First-principles data

Task: estimate the DFT (r2SCAN) result for substitutional phosphorus on the sulfur site (P$_{S}$) (site 1 of 3) in orthorhombic HfSnS$_{3}$Se (No. 44) (on 1 of 12 sublattice sites).
Answer: lattice constant a 7.279 Å, lattice constant b 7.445 Å, lattice constant c 10.92 Å, mean distance from the doped site to its 3 nearest neighbours 2.626 Å and change in volume per atom 0.564 %

Q: What does DFT (r2SCAN) give for substitutional germanium on the gallium site (Ge$_{Ga}$) in tetragonal Mg$_{4}$In$_{5}$Ga (No. 123) (on 1 of 4 sublattice sites) (remark: doubtful: the k-mesh, or the interpolation on it, may be too coarse)?
A: The lattice constant a is 3.262 Å, the lattice constant c is 21.26 Å, the mean distance from the doped site to its 12 nearest neighbours is 3.150 Å and the change in volume per atom is 0.196 %.

Q: What does DFT-PBEsol give for substitutional phosphorus on the germanium site (P$_{Ge}$) (site 4 of 5) in monoclinic Ge$_{5}$Si$_{3}$C$_{6}$ (No. 8) (on 1 of 15 sublattice sites)?
A: The lattice constant a is 5.510 Å, the lattice constant b is 3.181 Å, the lattice constant c is 19.95 Å, the mean distance from the doped site to its 3 nearest neighbours is 1.870 Å and the change in volume per atom is -1.164 %.

Q: What does DFT (r2SCAN) give for Si substituting for Ga (site 1 of 5) in Ba2CuGa7 (Cmm2) (1 in 21)?
A: The lattice constant a is 6.349 Å, the lattice constant b is 6.344 Å, the lattice constant c is 10.77 Å, the mean distance from the doped site to its 5 nearest neighbours is 2.616 Å and the change in volume per atom is -0.565 %.

Task: estimate the DFT (r2SCAN) result for orthorhombic Ba$_{2}$Au$_{5}$Ag$_{5}$ (No. 47).
Answer: lattice constant a 4.583 Å, lattice constant b 5.740 Å and lattice constant c 10.24 Å

Task: estimate the rVV10 result for substitutional vanadium on the hafnium site (site 1 of 2) in monoclinic Hf$_{3}$SnS$_{8}$ (No. 10) (on 1 of 6 sublattice sites).
Answer: lattice constant a 5.821 Å, lattice constant b 3.650 Å, lattice constant c 12.75 Å, mean distance from the doped site to its 6 nearest neighbours 2.456 Å and change in volume per atom -2.319 %

Q: What does DFT-PBEsol give for substitutional vanadium on the niobium site in fergusonite LaNbO$_{4}$ (No. 15) (on 1 of 4 sublattice sites)?
A: The lattice constant a is 7.530 Å, the lattice constant b is 11.58 Å, the lattice constant c is 5.321 Å, the mean distance from the doped site to its 4 nearest neighbours is 1.730 Å and the change in volume per atom is -0.696 %.

Task: estimate the DFT (r2SCAN) result for substitutional fluorine on the oxygen site (F$_{O}$) (site 2 of 4) in orthorhombic WTi$_{2}$IrO$_{8}$ (No. 35) (12.5% F doping).
Answer: lattice constant a 6.820 Å, lattice constant b 6.667 Å, lattice constant c 5.787 Å, mean distance from the doped site to its 3 nearest neighbours 2.173 Å and change in volume per atom 2.094 %

Task: estimate the DFT (r2SCAN) result for Nb substituting for Zr in ZrNiCuSi2 (I-4m2) (1 in 5).
Answer: lattice constant a 3.709 Å, lattice constant c 9.952 Å, mean distance from the doped site to its 16 nearest neighbours 2.976 Å and change in volume per atom -1.248 %

Q: What does DFT (r2SCAN) give for tetragonal MgScNi (No. 123)?
A: The lattice constant a is 3.190 Å, the lattice constant c is 10.40 Å, the density is 4.014 g/cm³, the mean distance to the nearest neighbour is 2.755 Å and the shortest distance between two atoms is 2.650 Å.

Task: estimate the r2SCAN+D3(BJ) result for substitutional iodine on the tellurium site (I$_{Te}$) (site 3 of 7) in trigonal Bi$_{3}$Sb$_{3}$Se$_{2}$Te$_{7}$ (No. 156) (on 1 of 21 sublattice sites).
Answer: lattice constant a 4.310 Å, lattice constant c 30.64 Å, mean distance from the doped site to its 3 nearest neighbours 3.249 Å and change in volume per atom 1.032 %

Q: What does hybrid DFT (HSE06) give for tetragonal CdZnTe$_{2}$ (No. 115)?
A: The lattice constant a is 4.497 Å and the lattice constant c is 12.71 Å.

Task: estimate the DFT (r2SCAN) result for orthorhombic HfPdSi (No. 62).
Answer: lattice constant a 6.578 Å, lattice constant b 3.864 Å and lattice constant c 7.565 Å
Measurements on HfPdSi (Pnma) find a = 6.57, b = 3.874, c = 7.565 Å (diffraction, on the paper's own axes).

Q: What does DFT (r2SCAN) give for tetragonal Ti$_{3}$Nb$_{2}$ (No. 139)?
A: The lattice constant a is 3.448 Å and the lattice constant c is 14.64 Å.

Task: estimate the DFT (r2SCAN) result for As substituting for Si (site 1 of 3) in Fe4TiSi3 (P4/mmm) (1 in 12).
Answer: lattice constant a 3.942 Å, lattice constant c 5.551 Å, mean distance from the doped site to its 8 nearest neighbours 2.387 Å and change in volume per atom 0.883 %

Q: What does r2SCAN+D3(BJ) give for trigonal Ga$_{6}$TeSe$_{2}$S$_{3}$ (No. 156)?
A: The lattice constant a is 3.726 Å and the lattice constant c is 23.81 Å.

Task: estimate the DFT (r2SCAN) result for substitutional arsenic on the indium site (As$_{In}$) in rock-salt InTe (on 1 of 27 sublattice sites).
Answer: lattice constant a 6.228 Å, mean distance from the doped site to its 6 nearest neighbours 2.998 Å and change in volume per atom -0.450 %

Q: What does hybrid DFT (HSE06) give for substitutional magnesium on the zinc site (Mg$_{Zn}$) in melilite-type Sr$_{2}$ZnSi$_{2}$O$_{7}$ (on 1 of 4 sublattice sites)?
A: The lattice constant a is 8.018 Å, the lattice constant c is 5.180 Å, the mean distance from the doped site to its 4 nearest neighbours is 1.943 Å and the change in volume per atom is -0.014 %.

Task: estimate the DFT (r2SCAN) result for MnFe14Ge (Cmmm).
Answer: lattice constant a 5.764 Å, lattice constant b 8.142 Å and lattice constant c 8.125 Å

Task: estimate the DFT (r2SCAN) result for In2GaAl2As5 (C2).
Answer: lattice constant a 13.02 Å, lattice constant b 5.845 Å, lattice constant c 9.209 Å, density 4.857 g/cm³, mean distance to the nearest neighbour 2.493 Å and β of the conventional cell 134.7 °

Task: estimate the DFT (r2SCAN) result for cubic MoNi$_{5}$ (No. 216).
Answer: lattice constant a 6.470 Å

Task: estimate the DFT (r2SCAN) result for substitutional zinc on the nickel site (Zn$_{Ni}$) in rhombohedral Ni$_{3}$C (on 1 of 24 sublattice sites).
Answer: lattice constant a 4.573 Å, lattice constant c 12.84 Å, mean distance from the doped site to its 2 nearest neighbours 2.088 Å and change in volume per atom 1.175 %

Q: What does DFT-PBEsol give for substitutional rhodium (Rh$_{Ge}$) (site 2 of 2) in ST12 Ge (on 1 of 24 sublattice sites)?
A: The lattice constant a is 5.987 Å, the lattice constant c is 6.545 Å, the mean distance from the doped site to its 4 nearest neighbours is 2.469 Å and the change in volume per atom is -3.747 %.

Q: What does hybrid DFT (HSE06) give for S substituting for O (site 7 of 8) in HfTiGe2O8 (Pm) (1 in 32) (remark: doubtful: the cells may differ in a second way, such as a distortion that only some of them made, so their differences needn't come from the stated change)?
A: The lattice constant a is 4.701 Å, the lattice constant b is 2.922 Å, the lattice constant c is 9.435 Å, the mean distance from the doped site to its 3 nearest neighbours is 2.406 Å and the change in volume per atom is 3.634 %.